First-principles data

| compound | symmetry | case | experiment | functional | remark | result |
|---|---|---|---|---|---|---|
| FeSi-type ruthenium monosilicide | - | - | band gap 0.31 eV (activated resistivity) | DFT-HSE06 | - | calculated minimum direct band gap 0.866 eV |
| LaBiAl₂O₆ | P4₂/mcm | - | - | r2SCAN+rVV10 | - | orientationally averaged effective hole mass (harmonic average) 1.135 m_e |
| BaFe₂HfO₆ | R3 | -3.6% biaxial strain in (0001), no Poisson relaxation | - | DFT-PBEsol | doubtful | orientationally averaged effective hole mass (harmonic average) 2.499 m_e |
| AuZn3 | Pm-3m | - | AuZn3 (Pm-3n): volume 15.43 Å³/atom (diffraction) | rSCAN | - | volume per atom 15 Å³ per atom |
| B20 RuGe | - | at 8 GPa | RuGe (B20 cubic, P213) at ambient pressure: band gap 0.15 eV (ceramic, electrical resistivity) | HSE06@PBE | doubtful: the step to a band edge, which was taken from another method's bands, may not hold here | calculated minimum direct band gap 0.362 eV |
| GeSi3O8 | C2/m | +1.5% biaxial strain in the (100) plane | - | DFT (LDA) | - | orientationally averaged effective hole mass (harmonic average) 1.281 m_e |
| Heusler Co₂MnSi | Fm3̄m | keeping the Co₂MnGa lattice | unstrained Co2MnSi (Fm-3m): Debye temperature 520 K (calorimetric, low-temperature specific heat) | DFT-r2SCAN | - | elastic-constant Debye temperature TD 571.2 K |
| Rb₂MoCl₆ | Fm3̄m | - | - | HSEsol | - | maximum local spin moment 1.785 μB |
| ordered Sn₀.₂₅Si₀.₂₅Ge₀.₅ | P4̄m2 | uniaxial [001] strain of +3.6%, laterally clamped | - | DFT-PBE | - | E_strain 8.579 meV/atom; uniaxial stress σ (positive in tension) 2.894 GPa |
| Co₃Ir₂Si₁₀ | R3̄m | - | - | DFT-r2SCAN | - | volume per atom 14 Å³ per atom |
| NbSn2S5Se | P3m1 | - | - | r2SCAN+D3(BJ) | - | formation enthalpy -0.7 eV/atom |
| GeSi5N8 | I-4 | +1.6% biaxial strain in the (001) plane | - | SevenNet-l3i5 (machine-learned potential) | - | volume per atom 10 Å³ per atom |